Simulation summary

DFT (r2SCAN) predicts that Fe10Al6B (P-31m) has a volume of 12 Å³/atom.

DFT (r2SCAN) gives orthorhombic NiHf₂₃N₁₂ (No. 25) a volume of 15 Å³/atom.

BEEF-vdW predicts that orthorhombic CoB (No. 62) has a volume of 8 Å³/atom. When it is measured, the volume is 7.86 Å³/atom (diffraction).

HSE06+D3 gives rhombohedral ZnInAsTe (No. 160) a volume of 27 Å³/atom.

DFT (r2SCAN) predicts that Sr2Cu3Ge5 (Ibam) has a volume of 19 Å³/atom.

DFT (r2SCAN) predicts that tetragonal Ti₂WHg (No. 123) has a volume of 17 Å³/atom.

r²SCAN+rVV10 gives monoclinic Ca₃Ga₂P₄ (No. 15) a volume of 22 Å³/atom.

r²SCAN+rVV10 gives rhombohedral SrHfAs₂ (No. 166) a volume of 24 Å³/atom.

DFT (r2SCAN) gives LaPtSbO6 (P312) a volume of 14 Å³/atom.

DFT (r2SCAN) predicts that SrZn2O3 (Cmc21) has a volume of 14 Å³/atom.

DFT (r2SCAN) gives hexagonal Nb₃₆CuGa₁₇C₁₈ (No. 187) a volume of 14 Å³/atom.

DFT (r2SCAN) predicts that tetragonal Sc₂BC₂ (No. 139) has a volume of 12 Å³/atom.

hybrid DFT (HSE06) gives La2Pd2O7 (Fd-3m) a volume of 13 Å³/atom.

r²SCAN+rVV10 gives tetragonal Ag₄Ga (No. 87) a volume of 17 Å³/atom.

r²SCANh predicts that PbHg8Zn7O16 (C2/m) (no spin) has a volume of 14 Å³/atom.

DFT (r2SCAN) gives wurtzite-derived Mg₂PN₃ a volume of 11 Å³/atom. Measurements on it find a volume of 10.87 Å³/atom (diffraction).